Simulation summary

## orthorhombic silver indium disulfide (No. 43)
PBEsol results
mean atomic volume: 24 Å³/atom
measured: AgInS2 (R-3m): volume = 19.76 Å³/atom (diffraction)

## TiLi3 (Pm-3m)
r²SCAN results
mean atomic volume: 18 Å³/atom